First-principles data

Pb4SnS5 (space group C2/m); HISS; calculated largest gap near E_F 0.665 eV; calculated E_gap (HOMO-LUMO) 0.665 eV; vs experimental value: Pb0.8Sn0.2S (alloy, Pnma): band gap 1.22 eV (295 K, diffuse reflectance)
Sr3GeSe4 (space group Pmn21), neutral interstitial O (O_{i}), 32 atoms per supercell; r2SCAN; calculated largest gap near E_F 1.857 eV; calculated E_gap (HOMO-LUMO) 1.857 eV
MgCu2SiS4 (space group Pmn21), Sb substituting for S (site 2 of 3), 1 in 16; HISS; calculated largest gap near E_F 1.582 eV; calculated E_gap (HOMO-LUMO) 1.074 eV; cell spin magnetic moment 1 μB; maximum site-projected spin moment 0.238 μB; vs experimental value: undoped MgCu2SiS4 (Pmn21): optical gap 3.2 eV (at an unstated temperature, by diffuse reflectance)
vanadium(IV) selenide, 2D sheet; r2SCAN; calculated largest gap near E_F 0.557 eV; calculated E_gap (HOMO-LUMO) 0.557 eV
c-boron nitride, Mn-on-B substitution (Mn_{B}), substitution level 1/27; PBEsol; calculated largest gap near E_F 1.361 eV; calculated E_gap (HOMO-LUMO) 0.000 eV; vs experimental value: undoped BN (cubic (zincblende), F-43m): band gap 6.0 eV (indirect)
Pb3CdSn2S6 (space group P-1); HSE06; calculated largest gap near E_F 0.674 eV; calculated E_gap (HOMO-LUMO) 0.674 eV
gallium monosulfide (space group R-3m), Li-on-S substitution (Li_{S}), substitution level 1/14; r²SCAN0; calculated largest gap near E_F 1.583 eV; calculated E_gap (HOMO-LUMO) 0.000 eV; vs experimental value: GaS (3-layer polytype, R-3m): band gap 2.55 eV (film, room-temperature photoluminescence)
Han purple (BaCuSi2O6) (space group I4/mmm), neutral interstitial H (H_{i}), 40 atoms per supercell; r²SCAN+D4; calculated largest gap near E_F 1.747 eV; calculated E_gap (HOMO-LUMO) 0.915 eV
ordered Sn0.0625Ge0.5625Si0.375 (space group R3m); HSE06; calculated largest gap near E_F 0.802 eV; calculated E_gap (HOMO-LUMO) 0.802 eV
ordered In0.5Ga0.5P0.75As0.25 (space group Amm2), neutral P monovacancy (V_{P}) (site 2 of 2), 32 atoms per supercell; LDA (remark: doubtful: the moment doesn't fit the electron count, so bands are partly filled on this k-mesh); calculated largest gap near E_F 0.218 eV; calculated E_gap (HOMO-LUMO) 0.000 eV
Sc4Al4SO11 (space group P1), middle pair; HSE06; calculated largest gap near E_F 5.227 eV; calculated E_gap (HOMO-LUMO) 5.227 eV; defect pairing energy (negative when pairing is favourable) -0.725 eV
Na2SVO4F3 (space group P-1), neutral O monovacancy (v_{O}) (site 4 of 4), 44 atoms per supercell; HISS (remark: doubtful); calculated largest gap near E_F 4.489 eV
ScZrTaO6 (space group P42nm), neutral antisite Zr on the Ta sublattice (Zr_{Ta}), 36 atoms per supercell; HSE06; calculated largest gap near E_F 4.835 eV; calculated E_gap (HOMO-LUMO) 0.000 eV
BaScCuTe3 (space group P21/m), Br-on-Te substitution (Br_{Te}) (next to 3 Sc), substitution level 1/18; HSE06; calculated largest gap near E_F 0.822 eV; calculated E_gap (HOMO-LUMO) 0.000 eV
ordered Mg0.375Cd0.625Se (space group Pm); HSE06; calculated largest gap near E_F 2.289 eV; calculated E_gap (HOMO-LUMO) 2.289 eV
double perovskite strontium aluminum tantalate (space group Fm-3m); WC; calculated largest gap near E_F 3.589 eV; calculated E_gap (HOMO-LUMO) 3.589 eV